Task: estimate the r2SCAN+D3(BJ) result for Rb2PdS2 in Immm (in the K2PdS2 lattice).
Answer: wavenumber of the lowest-lying optical phonon at the Brillouin zone centre (negative if imaginary) 63.15 cm^-1, average ε_∞ 5.379 and n_∞ (orientational average) 2.319

Task: estimate the DFT-PBEsol result for InB4P4Sb in Imm2.
Answer: bulk modulus 125 GPa

Q: What does MACE-MPA-0 (machine-learned potential) give for BaCa4Te5 in C2/m ((001) in-plane biaxial strain of -3%)?
A: The volume per atom is 33.7 Å3/atom.

Task: estimate the revTPSS result for SrMgSi in F-43m.
Answer: volume per atom 28.3 Å3/atom

Task: estimate the GW (G0W0 from r2SCAN) result for ScInAl2N4 in C2/m (-0.8% biaxial strain in the (100) plane).
Answer: theoretical VBM–CBM gap 3.33 eV

Q: What does WC give for PbGe3C2 in P3m1 (at 5 GPa)?
A: The volume per atom is 16.9 Å3/atom.

Q: What does DFT-PBEsol give for Pt5PdGe2Si in Amm2 (remark: without LO-TO splitting)?
A: The top zone-centre optical mode is 345 cm^-1.

Q: What does PBEsol+D3(BJ) give for RbKLi2Se2 in P4mm (+1.5% biaxial strain in the (110) plane)?
A: The volume per atom is 24.0 Å3/atom.

Task: estimate the DFT-r2SCAN result for CsI in Fm-3m.
Answer: lattice parameter a 7.793 Å, ρ 3.646 g/cc, average nearest-neighbor distance 3.897 Å and mean bond length at the I site for 6-fold coordination 3.897 Å
Experimentally, CsI (Fm-3m) has a = 7.66 Å (β, rock-salt). Experimentally, CsI (Pm-3m) has a density of 4.51 g/cm³ (298 K, unactivated).

Q: What does optB88-vdW give for Au2InZn3 in P-4m2 (in the Au2InAl3 lattice)?
A: The theoretical VBM–CBM gap is 0.00 eV.

Task: estimate the DFT-PBEsol result for Ti3Au2Ga in P4/mmm (remark: without LO-TO splitting).
Answer: top zone-centre optical mode 260 cm^-1

Q: What does PET-MAD-S 1.6 (machine-learned potential) give for ZrAuCu2 in Pmm2 (remark: doubtful: it relaxed to a cell whose proportions differ from the given one's by over 8%; without LO-TO splitting)?
A: The top zone-centre optical mode is 188 cm^-1.

Task: estimate the DFT-PBEsol result for AgCNS in R3m (ε_[1-100] = +1%, uniaxial) (remark: without LO-TO splitting).
Answer: top zone-centre optical mode 2164 cm^-1
Experiment gives unstrained AgCNS (C2/c) a highest zone-centre phonon of 2150 cm⁻¹ (powder, Raman).

Task: estimate the DFT-HSE06 result for CdGaAlSTeSe2 in P1 (remark: doubtful: it includes the strain energy of another functional's geometry).
Answer: alloy formation enthalpy from the P1 parent compounds CdGaAlSSe3 and CdGaAlSTe3 7.310 meV per atom

Q: What does DFT-HSE06 give for MgTiTeO6 in P312?
A: The volume per atom is 11.2 Å3/atom.

Q: What does PBE0 give for Ga2CrN3 in C2/m?
A: The volume per atom is 9.2 Å3/atom.